DFT results

We ran r²SCAN on KMo<sub>5</sub>SeS<sub>9</sub> (P-1, no. 2) and found that its mean atomic volume is 23.5 Å3/atom.

When pyrite-type MgSe2 (Pa-3) is calculated with DD-r2SCANH with spin-orbit coupling, the DD-r²SCANH direct–fundamental gap difference E<sub>g</sub>,dir − E<sub>g</sub> is 0.15 eV.

When TlCu2O4 (I41/a) is calculated with r2SCAN+U+rVV10, the modulus of rigidity is 57 GPa and the Young's modulus E is 154 GPa.

When the (102) surface of AgCu3In4Te8 (P1) is calculated with r2SCAN+rVV10, the E<sub>vac</sub> − E<sub>CBM</sub> (semilocal DFT) is 4.41 eV and the VBM depth below vacuum (semi-local functional) is 4.87 eV.

We ran r²SCAN on the Sc-Co-Ru compound Sc<sub>4</sub>CoRu<sub>3</sub> (I4/mmm, no. 139) and found that its bulk modulus K is 131 GPa.

We ran r²SCAN on Mn<sub>13</sub>Si<sub>2</sub> (manganese silicide) (P-1, no. 2) (remark: the magnetic order is undecided) and found that its largest site-resolved magnetic moment is 3.51 μ_B, its magnetic polarization J is 0.00 T and its spin polarization ratio at the Fermi energy (absolute value) is 0.00 %.

When vaterite CaCO<sub>3</sub> (C2/c, no. 15) is calculated with r²SCAN, the mean atomic volume is 12.5 Å3/atom. Experimentally, CaCO3 (C2/c) has a volume of 12.03 Å³/atom (diffraction).

When the La-Pd-Al compound LaPd<sub>4</sub>Al (P4/mmm, no. 123) is calculated with r²SCAN, the modulus of rigidity is 50 GPa and the Young's modulus E is 133 GPa.

When VSbO<sub>5</sub> (P2<sub>1</sub>2<sub>1</sub>2<sub>1</sub>, no. 19) is calculated with r2SCAN+U+rVV10, the mean atomic volume is 15.0 Å3/atom.

When Zr24IrO47 (P1) is calculated with r²SCAN, the density is 6.07 g/cm^3, the energy relative to the most stable decomposition products is 71 meV/atom and the crystal binding energy relative to isolated atoms is 7.46 eV atom⁻¹.

When NaAcN<sub>2</sub>H<sub>2</sub> (Cm, no. 8) is calculated with r²SCAN, the net spin moment is 0.00 μB per atom.

We ran r2SCAN+rVV10 on Rb2PbSe3 (C2/m) and found that its net spin moment is 0.00 μB per atom.

We ran r²SCAN on tetragonal Ba10CuB5N12 (001) (#84) and found that its specific surface energy is 0.61 J/m2.

When a (101)-oriented surface of Fe<sub>4</sub>AlB<sub>4</sub> (iron aluminum boride) (Immm, no. 71) is calculated with r²SCAN, the specific surface energy is 2.24 J/m2.

We ran r2SCAN+rVV10 on Zn<sub>3</sub>SnPN<sub>5</sub> (P2<sub>1</sub>, no. 4) and found that its mean atomic volume is 11.5 Å3/atom.

When In12Ga11Si2P23 (Cm) is calculated with r2SCANh, the calculated energy band gap is 1.41 eV.